* ordered Mg<sub>0.5</sub>Hg<sub>0.5</sub>ThN<sub>2</sub> (Pmm2): hybrid DFT (HSE06) lowest optical phonon at the zone centre (negative if imaginary) 50.22 cm⁻¹
* PbHgCs<sub>2</sub>Se<sub>4</sub> (I-4): DFT (r2SCAN) volume 38 Å³ per atom
* YAu2Si2 (I4/mmm): HISS density of states within about 0.2 eV of the Fermi level 0.177 states/eV per atom
* AlIn<sub>3</sub>Sc<sub>2</sub>N<sub>6</sub> (C2/m): DFT (r2SCAN) (remark: without LO-TO splitting) highest zone-center phonon 647 cm⁻¹
* ordered Zn<sub>0.25</sub>Cd<sub>0.75</sub>S<sub>0.25</sub>Se<sub>0.5</sub>Te<sub>0.25</sub> (Cm), uniaxial ε_[010] = +3%, ε<sub>⊥</sub> = 0: GLLB-SC calculated band gap 1.2 eV
* ordered In<sub>0.6</sub>Al<sub>0.4</sub>Sb<sub>0.4</sub>As<sub>0.6</sub> (R3m), -1% axial strain in the [1-100] direction: PET-MAD-S 1.6 (machine-learned potential) lowest optical phonon at the zone centre (negative if imaginary) 29.74 cm⁻¹
* NbTiO<sub>4</sub> (I-4m2), -2% axial strain in the [001] direction: DFT (PBEsol) mean transverse strain 0.482 %
* Ru<sub>2</sub>LaZnGe<sub>2</sub> (P4mm): DFT (r2SCAN) calculated band gap 0.0 eV
* SrO2 (Cmcm), -3% uniaxial strain along [100], other dimensions held: GAM (remark: without LO-TO splitting) highest zone-center phonon 843 cm⁻¹; vs measured: unstrained SrO2 (I4/mmm): highest zone-centre phonon 865 cm⁻¹ (powder, Raman)
* chalcopyrite ZnGeP<sub>2</sub> (I-42d), biaxially strained by -0.5% in the (110) plane: hybrid DFT (HSE06) lowest optical phonon at the zone centre (negative if imaginary) 99.40 cm⁻¹
* Cr3MnIn2 (P4mm): DFT (PBEsol) (remark: doubtful) magnetic moment 0.2 μB per atom
* PdCaAs (P-6m2): DFT (r2SCAN) density 5.747 g/cm³, mean distance to the nearest neighbour 2.696 Å, lattice constant a 4.236 Å, lattice constant c 4.117 Å, mean distance from the Pd site to its 3 nearest neighbours 2.446 Å
* ZnSe (P4<sub>2</sub>/mnm): vdW-DF3-opt2 formation energy -0.6 eV per atom; vs measured: ZnSe (F-43m): formation enthalpy -163 kJ/mol (298 K)
* Al<sub>5</sub>Pt (C2/m): DFT (PBEsol) volume 15 Å³ per atom
* Al<sub>2</sub>RhRu<sub>2</sub>Ta (P4mm): PET-OMat-S (machine-learned potential) (remark: without LO-TO splitting) highest zone-center phonon 394 cm⁻¹
* Li<sub>2</sub>GeO<sub>3</sub> (Cc): DFT (r2SCAN) formation energy -2.1 eV per atom